Simulation summary

crystal & space group & system & functional & remark & result & measured \\
\hline
ordered ZnGe0.5Si0.5N2 & I-42m & uniaxial strain ∥ [001]: -2% & r2SCAN & - & mean transverse normal strain 0.662 % & - \\
BeZnTe2 & P-4m2 & - & HSE06 & - & theoretical band-gap energy 2.55 eV & - \\
BaSrHgSb2 & Cmc21 & - & LMBJ & - & theoretical band-gap energy 0.50 eV & - \\
BeSiBiSb & Cc & - & r2SCAN & - & mass per unit volume 5.905 g/cc; average nearest-neighbour interatomic distance 2.502 angstrom; lattice constant a 8.360 angstrom; b-axis lattice constant 8.362 angstrom; c-axis length 7.240 angstrom; cell angle beta (conventional cell) 125.2 ° & - \\
GeSb2S2Te2 & R3m & +2.4% shear strain between [11-20] and [0001] & rVV10 & - & frequency of the lowest Γ-point optical mode (negative values denote imaginary frequencies) 23.96 cm⁻¹ & - \\
MgCu2SbS4 & I-42m & - & PBEsol & - & average DOS within approximately ±0.2 eV of the Fermi level 0.413 states/eV per atom; isotropic shear modulus μ (Hill approximation) 9.90 GPa; E_Hill 28.36 GPa; elastic stiffness coefficient c11 85.02 GPa; elastic stiffness coefficient c12 62.54 GPa; elastic stiffness coefficient c13 60.88 GPa & - \\
YZrSnC & P-6m2 & in the ScZrSnC lattice & r2SCAN & - & ρph(300 K) in the ab plane 13.29 μΩ-cm; phonon-induced electrical resistivity in the c direction at 300 K 127.6 μΩ-cm; electron-phonon coupling strength λ 0.253; average distance an electron travels between collisions at 300 K 11.34 nm & - \\
Mg4P6N12S & I-43m & - & r2SCAN & - & volume 12.4 Å³/atom & volume 12.37 Å³/atom (diffraction) \\
LiAl2 & Fm-3m & - & PET-OMat-S (machine-learned potential) & without LO-TO splitting & maximum zone-center phonon frequency (no LO-TO splitting) 450 cm⁻¹ & - \\
InAl2BP4 & P3m1 & - & TM & - & formation energy from the elements -0.13 eV per atom & - \\
LaSc3O6 & R-3 & in the YSc3O6 lattice & r2SCAN & - & average nearest-neighbour interatomic distance 2.050 angstrom; average La-site bond length (6 nearest neighbors) 2.369 angstrom & - \\
B2 AuMg & - & (001) plane strained biaxially by +1.5% & WC & - & average DOS within approximately ±0.2 eV of the Fermi level 0.281 states/eV per atom; average vF 13.65 10⁵ m/s; energy relative to the unstrained structure 1.524 meV/atom; average in-plane stress (σxx + σyy)/2 (tensile > 0) 1.329 GPa & - \\
GaAl4N5 & Imm2 & - & PET-OMat-S+D3(BJ) (machine-learned potential) & - & θD from the mean sound velocity 843.1 K & - \\
TaNb2C2 & R-3m & - & MACE-MPA-0 (machine-learned potential) & - & isotropic shear modulus μ (Hill approximation) 131.2 GPa; E_Hill 343.5 GPa; elastic stiffness coefficient c11 528.2 GPa; elastic stiffness coefficient c12 204.9 GPa; elastic stiffness coefficient c13 191.2 GPa; elastic stiffness coefficient c33 479.1 GPa & - \\
AgAlSiTeSe3 & P1 & - & PBEsol & - & εs 10.5 & - \\
SrMgCd2Zn2 & P-3m1 & - & PET-OMAD-S (machine-learned potential) & without LO-TO splitting & maximum zone-center phonon frequency (no LO-TO splitting) 190 cm⁻¹ & - \\